When ordered Hf0.5Ti0.5O2 (P2/c, No. 13) is calculated with SevenNet-l3i5+D3(BJ) (machine-learned potential), the atomic volume is 12.8 Å^3/atom.
When Zr2Fe2AsI (R3m, No. 160) (at 2.5 gigapascals) is calculated with MACE-MPA-0 (machine-learned potential), the atomic volume is 16.9 Å^3/atom.
When TiTa2Al9 (Fmmm, No. 69) (+0.5% isotropic strain within the (001) plane) is calculated with r2SCAN meta-GGA, the atomic volume is 15.8 Å^3/atom.
When CaCl2-type VO2 (Pnnm, No. 58) is calculated with PET-OMat-S (machine-learned potential) (remark: doubtful: it relaxed to a cell whose proportions differ from the given one's by over 8%), the atomic volume is 10.3 Å^3/atom. Measurements on VO2 (P21/c) find a volume of 9.84 Å³/atom (diffraction).
When ordered Ge2.5Si0.5N4 (Pm, No. 6) (-2% isotropic strain within the (100) plane) is calculated with GGA-PBEsol, the atomic volume is 11.8 Å^3/atom.
When IrCoNiSi6 (I4mm, No. 107) (at 12 gigapascals) is calculated with MACE-MPA-0 (machine-learned potential), the atomic volume is 13.2 Å^3/atom.
We ran DFT-LDA on TiP (P63/mmc, No. 194) (remark: doubtful) and found that its atomic volume is 15.0 Å^3/atom.
When CsBiF6 (R-3, No. 148) (-1% isotropic strain within the (0001) plane) is calculated with GGA-PBE, the atomic volume is 20.5 Å^3/atom. In experiments on unstrained CsBiF6 (R-3), the volume is 18.78 Å³/atom (diffraction).
When delafossite AuAlO2 (R-3m, No. 166) is calculated with PBE+U, the atomic volume is 11.6 Å^3/atom.
When CuZnAs (F-43m, No. 216) is calculated with SevenNet-l3i5 (machine-learned potential), the atomic volume is 17.2 Å^3/atom.
We ran r²SCAN+rVV10 on AlB5N4As2 (P3m1, No. 156) and found that its atomic volume is 11.0 Å^3/atom.
We ran DFT-LDA on CdSnGe2O7 (C2) (-1.6% biaxial strain in the (001) plane) and found that its atomic volume is 12.5 Å^3/atom.
We ran GGA-PBE on MnSnO3 (R3c) and found that its atomic volume is 12.4 Å^3/atom. In the lab, MnSnO3 (R-3) shows a volume of 12.02 Å³/atom (diffraction).
We ran GGA-PBEsol on AuInSeTe (P3m1, No. 156) (at 2 gigapascals) and found that its atomic volume is 29.2 Å^3/atom.
We ran GGA-PBE on K3SbTe4 (I-43m, No. 217) and found that its atomic volume is 39.9 Å^3/atom.
When Li2NbBiO6 (R3, No. 146) (ordering with R3 symmetry, 54% of pairs unlike) is calculated with MACE-MPA-0+D3(BJ) (machine-learned potential), the atomic volume is 11.9 Å^3/atom.
We ran r²SCAN+rVV10 on MoRu2Al (Fm-3m, No. 225) and found that its atomic volume is 14.0 Å^3/atom.
When NbC (P63/mmc, No. 194) (at 10 gigapascals) is calculated with GGA-PBE, the atomic volume is 12.6 Å^3/atom. Measurements on NbC (Fm-3m) at ambient pressure find a volume of 11.16 Å³/atom (diffraction).
We ran PET-OMat-S (machine-learned potential) on VNbS4 (Cmmm, No. 65) and found that its atomic volume is 19.3 Å^3/atom.
We ran SevenNet-0 (machine-learned potential) on ordered Si0.5Ge0.5 (Pm, No. 6) (uniaxial strain ε = +1.6% along [010]) and found that its atomic volume is 22.2 Å^3/atom.
We ran GGA-PBEsol on Al4PAsSb2 (Cm) and found that its atomic volume is 25.3 Å^3/atom.
We ran GGA-PBEsol on ScLuO3 (P3m1) and found that its atomic volume is 11.5 Å^3/atom.
We ran r2SCAN meta-GGA on Nb (Im-3m) and found that its atomic volume is 17.9 Å^3/atom. Measurements on it find a volume of 18.56 Å³/atom (diffraction).
We ran PBE+D3(BJ) on Pt3SSe5 (P3m1, No. 156) and found that its atomic volume is 19.3 Å^3/atom.
When RbZn4As3 (P4/mmm) (-1.5% biaxial strain in the (001) plane) is calculated with r2SCAN meta-GGA, the atomic volume is 22.0 Å^3/atom. Experiment gives unstrained RbZn4As3 (P4/mmm) a volume of 22.52 Å³/atom (200 K, diffraction).
We ran rigid-ion Morse (force field) on BaSrZr2O6 (Pmm2, No. 25) (uniaxial strain ε = +3% along [001]) (remark: doubtful) and found that its atomic volume is 14.9 Å^3/atom.
When Mg2GeSnO6 (Cc, No. 9) is calculated with r2SCAN meta-GGA, the atomic volume is 12.7 Å^3/atom.
When HfZr2NbO8 (I-4) is calculated with GGA-PBEsol, the atomic volume is 10.9 Å^3/atom.
We ran GGA-PBE on Pt4GeSi3 (Pm) and found that its atomic volume is 15.9 Å^3/atom.
When ordered Ge0.5Si2.5N4 (I-4, No. 82) (+0.75% isotropic strain within the (100) plane) is calculated with GFN1-xTB (tight binding), the atomic volume is 10.7 Å^3/atom.
When ZrTiV2O8 (C222) (-0.5% uniaxial strain along [100]) is calculated with PET-OMat-S (machine-learned potential), the atomic volume is 12.3 Å^3/atom.
We ran PET-OMat-S (machine-learned potential) on Nb4BPTe2 (P-3m1, No. 164) (-1.5% isotropic strain within the (0001) plane) and found that its atomic volume is 18.1 Å^3/atom.